Crystal; Symmetry; System; Method; Volume [Å³ per atom]; lab value
LiBeAs; P4/nmm; (110)-plane biaxial strain: +1.5%; SevenNet-0 (machine-learned potential); 15; unstrained LiBeAs (P4/nmm): volume = 14.57 Å³/atom (diffraction)
BaNi2GeSn; I4mm; +3% uniaxial strain along [110]; DFT (PBE); 22; -
NaCuI2; P4/mmm; -; DFT (LDA); 25; -
Ru; -; at 5 GPa; SevenNet-0 (machine-learned potential); 14; Ru (P63/mmc) at ambient pressure: volume = 13.57 Å³/atom (diffraction)